DFT results

Calculations on the (100) surface of KZnBi (P4/nmm) (11.8 Å film) with rSCAN (remark: doubtful: it includes the strain energy of another functional's geometry) yield a surface energy of 0.26 J/m2.

With PBE, we obtain for wurtzite boron arsenide a lattice constant a of 3.387 Å and a lattice constant c of 5.605 Å.

Calculations on a freestanding sheet of trigonal Ni2SbPS6 (P31m) (2 layers) with rev-vdW-DF2 yield a cleavage energy of 0.40 J/m2.

Calculations on rock-salt lutetium nitride (0 0 1) (14.3 Å film) with PBE yield a surface energy of 1.15 J/m2.

With rev-vdW-DF2, we obtain for a freestanding sheet of tungstenite (tungsten disulfide) (P6_3/mmc) (1 layer) an ionization energy of 5.92 eV. Experiment gives WS2 (R3m) an ionisation energy of 5.74 eV (film, 1 layer).

With PBE, we obtain for LaSi2TaO8 (I-4m2) (remark: doubtful: it includes the strain energy of another functional's geometry) a formation energy of -2.76 eV/atom.

Calculations on orthorhombic Si2CGe (1 0 0) (Pmn2_1) (8.1 Å film) with PBE (remark: doubtful: it includes the strain energy of another functional's geometry) yield a surface energy of 0.60 J/m2.

With LDA, we obtain for ε-indium sulfide (0001) (11.7 Å film) (remark: doubtful: it includes the strain energy of another functional's geometry) a surface energy of 0.29 J/m2.